Compound & Space group & Case & Functional & V/N [A^3/atom] & experimental value \\
\hline
CuSnTi & P6$_3$/mmc & - & r²SCAN & 16.6 & - \\
IK$_5$O$_6$ & Cm & - & GGA-PBE & 18.1 & - \\
Cl$_6$MnV & Fdd2 & - & GGA-PBE & 25.8 & - \\
Os$_3$Tm$_2$W & P6$_3$/mmc & without spin polarization & GGA-PBE & 18.2 & - \\
LiPb$_2$Pt$_2$Y$_2$ & P-4m2 & - & r²SCAN & 22.1 & - \\
AsNbSi & P4/nmm & - & r²SCAN+rVV10 & 16.1 & volume 16.04 Å³/atom (diffraction) \\
FeLi$_2$O$_3$ & Fdd2 & - & r²SCAN & 8.3 & - \\
ClNbO$_2$ & Cmcm & - & r²SCAN+rVV10 & 15.8 & - \\
KTaTe$_3$ & P6$_3$/mmc & - & r²SCAN & 34.6 & KTaTe3 (P21/c): volume 33.06 Å³/atom (293 K, diffraction) \\
BaI$_2$ & P4/nmm & - & vdW-DF-cx & 42.0 & BaI2 (Pnma): volume 42.18 Å³/atom (diffraction) \\
BBe$_9$NO$_9$ & Cm & - & r²SCAN & 6.8 & - \\
Cl$_6$Mn$_2$Sn & Pnnm & - & r²SCAN+U & 25.2 & - \\
Gd$_2$O$_9$Y$_4$ & C2/m & - & GGA-PBE & 14.2 & - \\
B$_2$Mg$_2$Rh$_5$Ti & P4/mbm & - & r²SCAN & 12.9 & - \\
Bi$_2$O$_2$Se & I4/mmm & - & r²SCAN+D4 & 18.4 & volume 18.49 Å³/atom (diffraction) \\
AlIrNiSi & P2$_1$ & without spin polarization & r²SCAN & 12.7 & - \\
Zn(SCN)2 & I-4 & - & r²SCAN & 20.7 & - \\
MoNbW$_8$ & R3m & - & r²SCAN & 16.1 & - \\
InLi$_2$ & Cmcm & - & GGA-PBE & 18.8 & - \\
CoCrO$_5$Sr$_2$ & Pmc2$_1$ & - & r²SCAN+U & 12.9 & - \\
Cu$_4$RbSe$_3$ & P4/mmm & - & r²SCAN & 20.1 & - \\
CoMgMn$_4$Ni$_4$ & R-3m & - & r²SCAN & 12.4 & - \\
Cl$_4$MoNa$_2$ & P4/mmm & - & r²SCAN+U+rVV10 & 24.2 & - \\
CaMn$_2$ & P6$_3$/mmc & - & r²SCAN & 21.7 & - \\